Formula, Symmetry, Case, Method, Remark, Result, measured
Sr2CaTe3, P-3m1, -, r2SCAN, -, volume 36.0 Å³/atom, -
RbK4CuO2Se, No. 123, -, MACE-MPA-0 (machine-learned potential), -, lowest optical phonon at the zone centre (negative if imaginary) 48.38 cm⁻¹, -
ordered Ba2Sb0.5As0.5, No. 123, -, HSE06, without LO-TO splitting, top optical phonon 124 cm-1, -
ScVO4, No. 63, -, r2SCAN+D3(BJ), -, energy of formation -3.13 eV/atom, -
W3NbC4, P-6m2, -, r2SCAN, -, volume 10.7 Å³/atom, -
BeO, P63/m, at 6 GPa, LDA (VWN), -, calculated smallest direct gap 6.551 eV, "BeO (wurtzite, P63mc) at ambient pressure: band gap = 10.6 eV"
BeCu2I4, No. 121, -, MACE-MPA-0 (machine-learned potential), -, bulk modulus 22 GPa, -
AlB2-type MnB2, -, -, OFR2, -, density of states within about 0.4 eV of the Fermi level 0.207 states/eV per atom; largest spin moment on one atom 2.512 μB, "ordered moment = 2.6 μB (powder, for Mn, neutron diffraction)"
Pt3Ag2Cu, No. 164, -, r2SCAN+rVV10, -, energy of formation -0.11 eV/atom, -
Co2ZrGe2, No. 139, "(110) biaxial strain, ε = +1.6%", PBEsol, -, volume 14.5 Å³/atom, -
Ta4Mo5, No. 164, -, r2SCAN, -, density of states within about 0.2 eV of the Fermi level 0.553 states/eV per atom, -
W2SiGe, Pmmm, -, TPSS, -, density of states within about 0.2 eV of the Fermi level 0.660 states/eV per atom; mean Fermi velocity 6.458 10⁵ m/s, -
Na2POF5, No. 44, -, PBEsol+U, -, mean electron mass 0.60 m_e, -
KInS, No. 11, "(001)-plane biaxial strain: +3%, cell clamped out of plane", r2SCAN, -, static permittivity 13.5, -
AsSeBr, R3m, -, HSE06+D3(BJ), -, calculated smallest direct gap 1.673 eV; hole mass (harmonic mean over directions) 0.608 m_e, -
WHfS4, P-6m2, -, LDA, -, volume 18.5 Å³/atom, -